Calculated properties

high-temperature barium metagermanate by HSE → computed minimum direct band gap 5.58 eV, calculated density 4.98 g cm⁻³, energy above the convex hull of competing phases 24 meV per atom; vs experiment: BaGeO3 (hexagonal): density 4.73 g/cm³
Ga2O6Sr3 (I4/mmm), element: Ga by r2SCAN-L → average σ_iso(⁷¹Ga) 1642 ppm, Ga-71 chemical shielding spread between sites 0 ppm
PSe2Zr2(0001) surface (R-3m) by RPA, on RPBE's structures → CO adsorption energy E_ads calculated within the random-phase approximation (RPA) -0.05 eV
CdRh2Si(110) surface (P4/mmm) by r²SCAN → surface formation energy 1.64 J/m2
eta-carbide CMo3Ni3 by r²SCAN → ΔE_f -0.04 eV per atom
CsTe3YZn(100) surface (Cmcm), atoms: as cut by HSE06, as a correction to r2SCAN+rVV10 (remark: a learned potential puts a cut that couldn't be used 0.06 J/m² lower) → IP (HSE06) 4.58 eV, EA (HSE06) 2.60 eV
Mo2N7Sr5 (P-1) by DD-RSH-CAM with spin-orbit coupling → computed difference between the lowest direct and fundamental band gaps (E_dir − E_g) in DD-RSH-CAM 0.04 eV
AuCsTe (Pmma) by r2SCAN+rVV10 → ΔE_f -0.79 eV per atom
Al11GaHMg17 (P1), no spin by r²SCAN → calculated density 2.27 g cm⁻³, cohesive energy 2.47 eV per atom, Fermi-level density of states 0.317 per eV per atom
LiSc4Pt3 (I4/mmm), (001) surface by r²SCAN → surface formation energy 1.36 J/m2
ilmenite-type ZnTiO3 (R-3) by HSE → computed minimum direct band gap 4.77 eV; vs experiment: band gap 3.1 eV
Ga3Ti2Zr3(10-11) surface (P6_3/mcm) by r²SCAN → workfunction 3.59 eV
PdCd3 (I4/mmm), (213) surface by r²SCAN → surface formation energy 0.83 J/m2
Cd2Te3Zn(010) surface (Cc) by the study of adsorption in HSE06 (starting from r2SCAN+rVV10's structures) → O adsorption energy (HSE06) 2.14 eV, S adsorption energy (HSE06) 0.79 eV, E_ads(O) − E_ads(S) (HSE06) 1.36 eV
MnNi2 (Cmmm), elements: metals by r²SCAN → minimum site-exchange energy of two unlike atoms 0.43 eV
Ba2HfO4 (I4/mmm), V_O center by the study of a defect (r2SCAN+rVV10, against HSE06's band edges) → ΔH_f of the defect at E_F = E_VBM + E_g/2 in its most favorable growth limit -1.01 eV
LiO3Sc2 (C2/m) by r²SCAN → bulk modulus B_0 151 GPa
HfO16P4Y3 (P1) by HSE → computed band gap 2.19 eV
O16SiSn7 (Immm) by r²SCAN → hydrogenic donor ionization energy E_D 22.3 meV, effective Bohr radius of a hydrogenic donor 24.4 Å, static dielectric constant for point-charge screening 13.2
La8P4Se3 (C2/m) by r2SCAN+rVV10 → cell volume per atom 29.4 Å3/atom
Bi3O36Ta12Y(010) surface (Cm) by r²SCAN → E_vac − E_VBM 7.30 eV
herzenbergite (stannous sulfide), neutral V_Sn center, Sn-rich by r2SCAN+rVV10 → ΔE_f 1.82 eV
cuprous azide (I4_1/amd) by r2SCAN+rVV10 → calculated density 3.85 g cm⁻³, energy above the convex hull of competing phases 598 meV per atom, cohesive energy 4.07 eV per atom; vs experiment: CuN3 (tetragonal, I41/a): density 3.26 g/cm³ (298 K)
ZnZrF6 (R-3) by a hybrid's calculation of manganese's light (HSE06 ΔSCF on r2SCAN+U's structure, scaled to measurement) → photon energy of Mn(II) emission 2.19 eV
niobium(IV) oxide (P2_1/c) by r²SCAN → bulk modulus B_0 229 GPa; vs experiment: NbO2 (distorted rutile (alpha), I41/a): bulk modulus 230 GPa (powder, equation of state from x-ray diffraction)
KNb4O18Sb5(010) surface (Cm) by band alignment in G0W0 (on r2SCAN's bands) → G₀W₀ ionization energy (IE) of the lowest-energy facet 8.35 eV, depth of the G0W0 quasiparticle conduction band edge below the vacuum level 4.17 eV
Bi2CdGe (I-42d) by r2SCAN+rVV10 (remark: with most of the surface rearranged) → {001} Wulff area fraction 0.0 %
Cd4Se5Zn (R3m) by r2SCAN+rVV10 → hydrogenic donor ionization energy E_D 14.2 meV, effective Bohr radius of a hydrogenic donor 50.7 Å, static dielectric constant for point-charge screening 10.0
Sn2MoO6 (P42/mnm) by r²SCAN → ΔE_f -1.88 eV per atom
Cl8SnSr3(101) surface (I4/mmm) by r²SCAN → surface formation energy 0.30 J/m2
PtRu2U (P4/mmm) by r²SCAN → calculated density 16.35 g cm⁻³, energy above the convex hull of competing phases 22 meV per atom, cohesive energy 6.47 eV per atom, Fermi-level density of states 0.84 per eV per atom
Ba2HfS4 (I4/mmm) by r2SCANh → computed band gap 1.72 eV